Calculated properties

Within DFT-PBEsol, cubic HgCs2Te (#225) is found to have a volume per atom of 42.6 Å3/atom.
α-Al2O3 (-3.6% biaxial strain in the (0001) plane) was studied in optB88-vdW, where its volume per atom equals 8.4 Å3/atom. Measurements on unstrained Al2O3 (R-3c) find a volume of 8.47 Å³/atom (diffraction).
Within DFT (r2SCAN), Li2RhAl (F-43m) (+2.4% uniaxial strain along [110]) is found to have a volume per atom of 13.4 Å3/atom. Experiment gives unstrained Li2RhAl (F-43m) a volume of 13.57 Å³/atom (diffraction).
Within DFT-PBEsol, rhombohedral PtCo3Rh (#160) is found to have a volume per atom of 12.3 Å3/atom.
monoclinic BiCo2AuO4 (#12) (-3% biaxial strain in the (001) plane) was studied in PET-OMat-S (machine-learned potential), where its volume per atom equals 11.9 Å3/atom.
Within MACE-MPA-0 (machine-learned potential), AuCuCd2Si2 (F222) is found to have a volume per atom of 17.9 Å3/atom.
hexagonal AlBNP (#187) (at 2 GPa) was studied in PET-MAD-S 1.6+D3(BJ) (machine-learned potential), where its volume per atom equals 14.4 Å3/atom.
Within DFT-PBE, trigonal Co5MgO6 (#156) (at 8 GPa) is found to have a volume per atom of 11.2 Å3/atom.
Within DFT-PBEsol, SnWO5 (Pmm2) (at 8 GPa) is found to have a volume per atom of 13.4 Å3/atom.
NbP (I41md) (-0.8% uniaxial strain along [110]) was studied in PET-OMAD-S (machine-learned potential), where its volume per atom equals 15.5 Å3/atom.
Within rigid-ion Morse (force field), K2NiF4-type Ca2SiO4 is found to have a volume per atom of 11.0 Å3/atom. In the lab, Ca2SiO4 (P21/c) shows a volume of 12.38 Å³/atom (diffraction).
Within SevenNet-l3i5+D3(BJ) (machine-learned potential), tetragonal ScLuO2Cl2 (#99) (remark: doubtful: it relaxed to a cell whose proportions differ from the given one's by over 8%) is found to have a volume per atom of 15.0 Å3/atom.